Sn7Si (R3m), +0.75% biaxial strain in the (11-20) plane; MS-PBEl; calculated bandgap energy: 0.0 eV
In3Ga2P3Sb2 (R3m), +2% uniaxial strain along [1-100]; DFT-LDA; calculated bandgap energy: 0.0 eV
TaAgTe3 (Cmcm); HSE06 hybrid DFT; calculated bandgap energy: 0.0 eV
Mg3AlGaSe6 (R3m), +1.5% uniaxial strain along [1-100]; HSE06+D3(BJ); calculated bandgap energy: 0.6 eV
Zn3BeS2Se2 (Amm2); DD-PBE0; calculated bandgap energy: 3.3 eV
IrLaSr (Cmcm), on the lattice of SrLaCo; HSE06 hybrid DFT; calculated bandgap energy: 0.0 eV
CuNb (P4/mmm), on the lattice of NbPt; HSE06 hybrid DFT; calculated bandgap energy: 0.0 eV
MoSe2 (P-6m2); HSE06 hybrid DFT; calculated bandgap energy: 1.8 eV; vs measured: MoSe2 (P-6m2): optical gap 1.63 eV (film, 1 layer, 8 K, photoluminescence)
HgCs2GeS4 (C2), on the lattice of Cs2HgSnS4; DFT (PBEsol); calculated bandgap energy: 1.8 eV
HgAg2Li3At6 (P31m), on the lattice of Li3Ag2AuAt6; HSE06 hybrid DFT; calculated bandgap energy: 0.0 eV
Sc2InN3 (I-4m2); WC; calculated bandgap energy: 1.8 eV
Al2AgCuBr8 (C2); r²SCAN+D4; calculated bandgap energy: 2.7 eV